monoclinic MgWO4; HSE06+D3; computed smallest direct gap 5.07 eV [measured: band gap 4.06 eV (wolframite, monoclinic)]
LuCoC2 (Amm2, no. 38); r²SCAN+D3; lattice constant a 3.411 Å; lattice constant b 4.432 Å; lattice parameter c 5.895 Å [measured: a = 3.423, b = 4.489, c = 5.992 Å (orthorhombic CeNiC2-type, 298 K, Amm2 setting, single crystal XRD, on the paper's own axes)]
Bi12TiO20 (I23, no. 197); HSE06+D3; B0 68 GPa
rocksalt ThC; PET-OMATPES (a learned potential that was trained on r²SCAN), at its own relaxed structure and not DFT's; volume per atom 19.3 Å^3/atom
alpha-WC; optB88-vdW; shear modulus (isotropic average) 276 GPa; E_iso 667 GPa; Poisson's ratio (polycrystalline average) 0.210; elastic constant C11 691 GPa; elastic constant C12 231 GPa; elastic constant C13 171 GPa [measured: shear modulus 282 GPa (hexagonal), Young's modulus 708.04 GPa (hexagonal, 293 K), Poisson's ratio 0.22 (298 K), C11 720 GPa (single crystal, ultrasonic pulse-echo), C12 254 GPa (single crystal, ultrasonic pulse-echo), C13 267 GPa (single crystal)]
face-centered cubic Pb; B3LYP; ΘD 100 K [measured: Debye temperature 88 K (fcc)]
Sm2Mn3Sb4S12 (C2/m, no. 12); HSEsol (remark: in its own antiferromagnetic order; 4f moments left out); net magnetization 0.00 μB/atom
strontiofluorite (SrF2); r²SCAN+D3; optical permittivity ε_opt 2.17 [measured: electronic permittivity 2.07 (on a single crystal)]
Ba2ZnWO6 (Fm-3m); PBE+D3; formation enthalpy -2.52 eV/atom
NaClO3 (P213, no. 198); GGA-PBE; computed smallest direct gap 5.59 eV
β1-Ni3Si; GGA-PBE; net magnetization 0.00 μB/atom
Rb(H2SeO3)(HSeO3) (P212121, no. 19); r²SCAN; volume per atom 13.8 Å^3/atom [measured: volume 13.84 Å³/atom (diffraction)]
NaI (Fm-3m, no. 225); revPBE+D3; elastic constant C33 45.6 GPa; elastic constant C44 7.5 GPa; elastic constant C66 7.5 GPa [measured: C44 7.36 GPa (cubic, single crystal, 298 K)]
tetragonal CeC2 (I4/mmm, no. 139); revTPSS; lattice constant a 3.735 Å; lattice parameter c 6.319 Å [measured: a = 3.88, c = 6.46 Å (CaC2 type)]
Ni3S2 (R32); vdW-DF3-opt2; net magnetization 0.00 μB/atom
rutile MgF2; GGA-PBEsol; volume per atom 11.0 Å^3/atom [measured: volume 10.87 Å³/atom (diffraction)]
CuV2S4 (Fd-3m); PBE+D3; computed bandgap energy 0.00 eV [measured: band gap 0 eV (spinel, a metal, no gap)]
CaZn2 (Imma); r²SCAN+D3; shear modulus (isotropic average) 28.7 GPa; E_iso 73.1 GPa; Poisson's ratio (polycrystalline average) 0.273; elastic constant C11 125 GPa; elastic constant C12 15.0 GPa; elastic constant C13 38.2 GPa
B2 LaMg (Pm-3m, no. 221); HSE; volume per atom 31.6 Å^3/atom [measured: volume 31.05 Å³/atom (diffraction)]
LiV3O8 (P21/m, no. 11); r²SCAN+rVV10; lattice constant a 6.586 Å; lattice constant b 3.539 Å; lattice parameter c 11.670 Å; angle β between lattice vectors a and c 104.42 deg
ThOTe (P4/nmm, no. 129); r²SCAN (remark: it relaxed far from the starting structure); formation enthalpy -2.90 eV/atom
rhombohedral CsGeBr3 (R3m, no. 160); BLYP (remark: it relaxed far from the starting structure); formation enthalpy -1.19 eV/atom
C15 LaRu2 (Fd-3m, no. 227); revPBE; lattice constant a 7.751 Å [measured: a = 7.763 Å (diffraction)]
CsCeCdSe3 (Cmcm, no. 63); optB86b-vdW; computed bandgap energy 0.17 eV [measured: band gap 2.4 eV (orthorhombic)]